| Compound | Symmetry | Theory | Result | lab value |
|---|---|---|---|---|
| Nb₄InB₂S | P-6m2 | DFT (r2SCAN) | n(B 2p) per atom summed over filled states 2.4; EF-referenced center of mass of the occupied B 2p partial DOS -3.25 eV; n(S 3p) per atom summed over filled states 4.4; EF-referenced center of mass of the occupied S 3p partial DOS -5.87 eV | - |
| hexagonal chlorapatite Ca₅(PO₄)₃Cl | - | r²SCAN+SOC | VB spin splitting 0.00 meV; valence-band linear Rashba/Dresselhaus spin-splitting coefficient 0.00 eV Å; conduction-band spin splitting 0.00 meV; coefficient α of the linear-in-k spin splitting in the conduction band 0.00 eV Å | - |
| CsBi(SeO₄)₂ | R-3 | DFT (r2SCAN) | E(VB) − E(VB−1) 0.48 eV | - |
| RaSrPdF₆ | Aea2 | DFT (r2SCAN) | ΔEf -3.23 eV/atom | - |
| Sc5GeS4 | I4/m | DFT (r2SCAN) | n(Sc 3d) per atom summed over filled states 1.9; EF-referenced center of mass of the occupied Sc 3d partial DOS -3.48 eV; n(Ge 4s) per atom summed over filled states 1.4; EF-referenced center of mass of the occupied Ge 4s partial DOS -9.11 eV; n(Ge 4p) per atom summed over filled states 3.4; EF-referenced center of mass of the occupied Ge 4p partial DOS -2.43 eV | - |
| BaPd5Si2 | Immm | DFT (r2SCAN) | n(Ba 5p) per atom summed over filled states 6.0; EF-referenced center of mass of the occupied Ba 5p partial DOS -13.54 eV; n(Pd 4d) per atom summed over filled states 9.4; EF-referenced center of mass of the occupied Pd 4d partial DOS -3.46 eV; n(Si 3p) per atom summed over filled states 2.9; EF-referenced center of mass of the occupied Si 3p partial DOS -4.03 eV | - |
| CaDyReH₆ | F-43m | DFT (r2SCAN) | principal EFG component Vzz at the Ca site 0.00 ×10²¹ V/m²; principal EFG component Vzz at the Dy site 0.00 ×10²¹ V/m²; principal EFG component Vzz at the Re site 0.00 ×10²¹ V/m²; principal EFG component Vzz at the H site 0.89 ×10²¹ V/m²; electric field gradient asymmetry η at the hydrogen nucleus 0.02; H quadrupolar coupling magnitude 0.062 MHz | - |
| Rb2PbO3 | Pnma | DFT (r2SCAN) | Pugh's ratio B/G 2.40; compressional wave velocity 3.43 km s⁻¹; transverse acoustic velocity 1.77 km s⁻¹; mean sound velocity vm 1.99 km s⁻¹; θD 217 K; amorphous limit of the lattice thermal conductivity 0.52 W m⁻¹ K⁻¹ | - |
| V₂GaN MAX phase | - | DFT (r2SCAN) | product of resistivity and electron mean free path along the least favourable axis 27.1 ×10⁻¹⁶ Ω m² | - |
| La5Co2B6 | R-3m | DFT (r2SCAN) | Fermi-level DOS projected onto La 5d orbitals (per eV per La atom) 0.55; Fermi-level DOS projected onto La 4f orbitals (per eV per La atom) 0.076; Fermi-level DOS projected onto Co 3d orbitals (per eV per Co atom) 0.36; Fermi-level DOS projected onto B 2p orbitals (per eV per B atom) 0.092 | - |
| Ca₆Mg₅Zn | Cmmm | DFT (r2SCAN) | absorption cross section per unit volume of a small sphere in water from 400 to 700 nm 35 μm²/μm³; absorption cross section per unit volume of a small sphere in water from 700 to 1350 nm 7.9 μm²/μm³ | - |
| TlCeIn₂Cl₆ | R3 | r²SCAN+U | average QTAIM charge of Tl 0.77 e; average QTAIM charge of Ce 2.09 e; average QTAIM charge of In 0.81 e; average QTAIM charge of Cl -0.75 e | - |
| RbCu₂F₄ | C2/c | r²SCAN+U | calculated band gap 0.69 eV | - |
| Ba₂Au₃Zn₅ | Ibam | DFT (r2SCAN) | plasma energy ħω_p 3.76 eV; root-mean-square Fermi velocity 5.02 ×10⁵ m/s; ρ·λ 20.2 ×10⁻¹⁶ Ω m²; smallest intraband plasma frequency 3.24 eV; largest principal plasma frequency 4.22 eV; ρλ product along the best axis 16.0 ×10⁻¹⁶ Ω m² | - |
| YNi₄Zn | Cmmm | DFT (r2SCAN) | Re(ε) at 633 nm -6.7; ε2 at 633 nm 21 | - |
| TaCo4Au | F-43m | DFT (r2SCAN) | density of states at the Fermi energy 0.97 per eV per atom | - |
| Ga₃Sn₅ | P4/mmm | DFT (r2SCAN) | ε2^inter(0.5 eV) 52; ε2^inter(0.75 eV) 45; ε2^inter(1 eV) 43; ε2^inter(1.25 eV) 44; ε2^inter(1.5 eV) 30; ε2^inter(2 eV) 13 | - |
| CaAg | Pm-3m | DFT (r2SCAN) | reflectivity at 450 nm 51 %; reflectivity at 550 nm 68 %; reflectivity at 633 nm 70 %; reflectivity at 650 nm 68 % | - |
| Cs₂K₂ZnBi₂ | R-3m | r²SCAN+rVV10 | density-of-states mass of conduction electrons 0.24 m_e; Nc at room temperature 3e+18 cm⁻³; energy distance from the lowest conduction band to the next 1.23 eV; mh* 1.9 m_e; valence band DOS mass 4.2 m_e; effective valence band density of states (300 K) 2.1e+20 cm⁻³ | - |
| Ba₄ZrO₆ | R-3c | DFT (r2SCAN) | avg. Bader vol. (Ba) 24.5 Å^3; avg. Bader vol. (Zr) 10.0 Å^3; avg. Bader vol. (O) 15.7 Å^3 | - |
| Rb₃Co(CN)₆ | P2₁/c | DFT (r2SCAN) | bulk elastic modulus 18 GPa | - |
| C-type AlP3O9 | Cc | DFT (r2SCAN) | avg. Bader vol. (Al) 3.2 Å^3; avg. Bader vol. (P) 2.8 Å^3; avg. Bader vol. (O) 15.2 Å^3 | - |
| Na₂CrHf₂S₆ | C2/m | DFT (r2SCAN) | energy offset ΔE to the next same-spin valence band 1.14 eV | - |
| MgRuGa₂ | Cmcm | DFT (r2SCAN) | reflectance dip wavelength 470 nm; minimum reflectance of the dip 42 % | - |
| La₈CoAg₂ | C2/m | DFT (r2SCAN) | density of states at the Fermi energy 0.86 per eV per atom | - |
| K2MnTe2 | Ibam | hybrid DFT (HSE06) | calculated band gap 3.30 eV | - |
| Ga2Te2BrCl | Cm | r²SCAN+rVV10 shifted to the HSE06 gap | n(0) 2.36; high-frequency dielectric constant ε∞ 5.57; 589 nm refractive index 2.55; optical anisotropy Δn in the long-wavelength limit 0.245; double refraction for 589 nm light 0.423; direct absorption onset at α = 1 μm⁻¹ 2.46 eV | - |
| Sc₃SnS₆ | R-3 | hybrid DFT (HSE06) | calculated lowest direct bandgap 0.77 eV; calculated band gap including spin-orbit coupling 0.77 eV; calculated minimum vertical band gap in the presence of SOC 0.77 eV | - |
| Ba₃Au₂Bi₄ | C2/m | r²SCAN+rVV10 | average QTAIM charge of Ba 1.31 e; average QTAIM charge of Au -0.83 e; average QTAIM charge of Bi -0.57 e | - |
| TiCrP | Pnma | DFT (r2SCAN) | cell volume per atom 13.3 Å^3/atom | TiCrP (P-62m): volume = 12.96 Å³/atom (diffraction) |
| CuAgAu6 | P4/mmm | DFT (r2SCAN) | avg. Bader vol. (Cu) 11.5 Å^3; avg. Bader vol. (Ag) 15.1 Å^3; avg. Bader vol. (Au) 17.9 Å^3 | - |
| K₂Sc₂NpO₆ | C2/m | DFT (r2SCAN) | shortest Sc–O bond length 2.12 angstrom; shortest Np–O bond length 2.22 angstrom; shortest K–O bond length 2.71 angstrom | - |